[HSE06] anti-PbCl2-type Cs2S, neutral Kr interstitial defect, simulation box of 48 atoms: computed largest Eg near the Fermi energy = 3.145 eV, computed highest occupied to lowest unoccupied eigenvalue gap = 3.145 eV
[DD-r2SCANH] HgGa2S2Se2 (No. 1): computed largest Eg near the Fermi energy = 2.467 eV, computed highest occupied to lowest unoccupied eigenvalue gap = 2.467 eV
[HSE06] 1T-HfS2 (P-3m1), Li substituting for Hf, 1 in 9 (remark: doubtful: a hybrid seldom loses a moment, so this one has probably kept a false state from its start): computed largest Eg near the Fermi energy = 1.623 eV, computed highest occupied to lowest unoccupied eigenvalue gap = 0.000 eV, net magnetic moment of the simulation cell (spin only) = 0.000 μ_B, largest local spin magnetic moment μ_spin = 0.000 μ_B [experimental value: undoped HfS2 (1T layered, P-3m1): band gap 2.0 eV]
[N12] KNa2P (No. 59), neutral F interstitial defect, simulation box of 32 atoms: computed largest Eg near the Fermi energy = 0.328 eV, computed highest occupied to lowest unoccupied eigenvalue gap = 0.000 eV
[LDA] CdZn4O5 (No. 119): computed largest Eg near the Fermi energy = 0.230 eV, computed highest occupied to lowest unoccupied eigenvalue gap = 0.230 eV
[mBJ] Ga2Al5N7 (Imm2), O substituting for N (site 2 of 4), 7.14% O (remark: doubtful: the cells may differ in a second way, such as a distortion that only some of them made, so their differences needn't come from the stated change): computed largest Eg near the Fermi energy = 2.552 eV, computed highest occupied to lowest unoccupied eigenvalue gap = 0.670 eV
[rVV10] Ga4Se3S (Pmn21), neutral Se vacancy (site 2 of 3), 32-atom cell: computed largest Eg near the Fermi energy = 0.260 eV, computed highest occupied to lowest unoccupied eigenvalue gap = 0.260 eV
[HSE06] Cd2HgSeTe2 (Cmc21), Ga substituting for Cd, 25% Ga: computed largest Eg near the Fermi energy = 0.520 eV, computed highest occupied to lowest unoccupied eigenvalue gap = 0.000 eV
[r2SCAN] Ga6AlP5As2 (No. 8): computed largest Eg near the Fermi energy = 1.752 eV, computed highest occupied to lowest unoccupied eigenvalue gap = 1.752 eV
[HSE06] Sr3Ga3Si2SbO14 (P321), Pb substituting for Ga, 1 in 6: computed largest Eg near the Fermi energy = 2.425 eV, computed highest occupied to lowest unoccupied eigenvalue gap = 1.296 eV, net magnetic moment of the simulation cell (spin only) = 1 μ_B, largest local spin magnetic moment μ_spin = 0.192 μ_B
[LDA] Sb2STe2, sheet: computed largest Eg near the Fermi energy = 0.820 eV, computed highest occupied to lowest unoccupied eigenvalue gap = 0.820 eV
[HSE06] RbC2N2I3 (No. 59), Te replacing I (1-fold site), 1 in every 12 substituted: computed largest Eg near the Fermi energy = 2.198 eV, computed highest occupied to lowest unoccupied eigenvalue gap = 1.458 eV, net magnetic moment of the simulation cell (spin only) = 1 μ_B, largest local spin magnetic moment μ_spin = 0.197 μ_B
[r2SCANh] BaPb2S3 (No. 164), P replacing S (next to 3 Ba and 3 Pb), 8.33% P-doped: computed largest Eg near the Fermi energy = 1.635 eV, computed highest occupied to lowest unoccupied eigenvalue gap = 0.000 eV
[PBEsol] InCl3, Zn replacing In in a sheet, 1 in every 8 substituted: computed largest Eg near the Fermi energy = 3.839 eV, computed highest occupied to lowest unoccupied eigenvalue gap = 0.000 eV
[HISS] Ba2Pd4SbS7 (Cm), close pair: computed largest Eg near the Fermi energy = 0.654 eV, computed highest occupied to lowest unoccupied eigenvalue gap = 0.654 eV
[TPSSh] In3Ga2N5 (No. 160), neutral Ga on the In site (site 2 of 3), simulation box of 30 atoms: computed largest Eg near the Fermi energy = 0.638 eV, computed highest occupied to lowest unoccupied eigenvalue gap = 0.638 eV
[HSE06] InVO4-I, Ta replacing vanadium (site 1 of 2), 1 in every 4 substituted: computed largest Eg near the Fermi energy = 4.854 eV, computed highest occupied to lowest unoccupied eigenvalue gap = 4.854 eV
[HSE06] Sn2HfSiO6 (No. 146), neutral Hf vacancy defect, simulation box of 40 atoms: computed largest Eg near the Fermi energy = 2.378 eV, computed highest occupied to lowest unoccupied eigenvalue gap = 0.000 eV
[HSE06] CsBe2I5 (No. 5), neutral Cs vacancy defect, simulation box of 32 atoms: computed largest Eg near the Fermi energy = 4.837 eV, computed highest occupied to lowest unoccupied eigenvalue gap = 0.000 eV, net magnetic moment of the simulation cell (spin only) = 1 μ_B, largest local spin magnetic moment μ_spin = 0.077 μ_B
[DD-RSH-CAM] NiSiO3 (No. 15), neutral Ni vacancy defect (4-fold site), simulation box of 40 atoms: computed largest Eg near the Fermi energy = 4.811 eV, computed highest occupied to lowest unoccupied eigenvalue gap = 4.811 eV, net magnetic moment of the simulation cell (spin only) = 16 μ_B, largest local spin magnetic moment μ_spin = 2.467 μ_B
[r2SCAN+D3(BJ)-ATM] Cs2Ag2HfSe4 (No. 21): computed largest Eg near the Fermi energy = 2.279 eV, computed highest occupied to lowest unoccupied eigenvalue gap = 2.279 eV
[WC] Rb2ScAgF6 (No. 225), neutral Ag on the Rb site, simulation box of 30 atoms (remark: doubtful: the cell's symmetry or starting geometry may have kept it from a lower structure): computed largest Eg near the Fermi energy = 1.536 eV, computed highest occupied to lowest unoccupied eigenvalue gap = 1.536 eV
[HSE06] SrSc2O4 (No. 63), neutral Sc vacancy defect, simulation box of 42 atoms: computed largest Eg near the Fermi energy = 2.214 eV, computed highest occupied to lowest unoccupied eigenvalue gap = 0.029 eV, net magnetic moment of the simulation cell (spin only) = 3 μ_B, largest local spin magnetic moment μ_spin = 0.724 μ_B
[r2SCAN+D3(BJ)] Ta2VO6 (P42/mnm), S substituting for O (site 2 of 2), 1 in 24 (remark: not the ground state): computed largest Eg near the Fermi energy = 0.341 eV, computed highest occupied to lowest unoccupied eigenvalue gap = 0.341 eV